DFT results

Within RPBE, cubic spinel zinc gallium oxide (remark: of the electrons alone, at long wavelengths) is found to have an optical refractive index of 2.08 and a birefringence of 0.000. When ZnGa2O4 (Fd-3m) is measured, the refractive index is 1.91 (spectroscopic ellipsometry).
cadmoselite (cadmium(II) selenide) was studied in DFT (r2SCAN) (remark: of the electrons alone, at long wavelengths), where its optical refractive index equals 2.53 and its birefringence equals 0.0158. Experiment gives CdSe (P63mc) a refractive index of 2.45 and a size of the birefringence of 0.019 (single crystal, positive uniaxial).
Within RPBE, B4 Cr3 [No. 71] is found to have an E_f of -0.44 eV per atom. Measurements on it find a formation enthalpy of -281.2 kJ/mol, or -0.4163 eV/atom (orthorhombic, 298 K).
Tl4CdI6 [P4/mnc] was studied in BEEF-vdW, where its theoretical energy gap equals 2.26 eV. Measurements on Tl4CdI6 (P4/mnc) find a band gap of 2.8 eV (direct).
Within vdW-DF2, orthorhombic silicon monophosphide is found to have an E_f of -0.14 eV per atom. Experimentally, SiP (Cmc21) has a formation enthalpy of -62 kJ/mol, or -0.321 eV/atom (298 K, relative to white phosphorus).
Within HSE06+D3, CsBiGeS4 [P21/c] is found to have a theoretical energy gap of 2.54 eV. In experiments on CsBiGeS4 (monoclinic), the band gap is 2.28 eV.
cobalt triantimonide skutterudite was studied in HSE06+D3, where its V/N equals 21.8 Å3/atom. As measured, CoSb3 (Im-3) has a volume of 23.69 Å³/atom (diffraction).
Within rVV10, B1 Li2 Pd3 [No. 212] is found to have a V/N of 13.4 Å3/atom. Experiment gives it a volume of 12.83 Å³/atom (diffraction).
Cl7 Nb3 Se5 [No. 11] was studied in rev-vdW-DF2, where its lattice parameter a equals 7.606 Å, its unit-cell edge length b equals 12.656 Å, its unit cell dimension c equals 8.076 Å and its β equals 107.01 deg.
defect chalcopyrite mercury gallium sulfide [No. 82] was studied in DFT-LDA, where its lattice parameter a equals 5.429 Å and its unit cell dimension c equals 10.145 Å. As measured, it has a = 5.507, c = 10.23 Å (defect chalcopyrite, 298 K).
Within r²SCANh, rock-salt AgBr [Fm-3m] is found to have a theoretical energy gap of 2.01 eV. As measured, AgBr (Fm-3m) has a band gap of 2.7 eV (rock-salt).
Within revTPSS, trinickel silicide (Ni3Si) [No. 221] is found to have an effective isotropic shear modulus μ of 124 GPa, an E (polycrystalline average) of 320 GPa, an orientation-averaged Poisson's ratio of 0.289, an elastic stiffness coefficient c11 of 365 GPa, an elastic stiffness coefficient c12 of 196 GPa and an elastic stiffness coefficient c13 of 196 GPa. In the lab, it shows a Young's modulus of 139.3 GPa.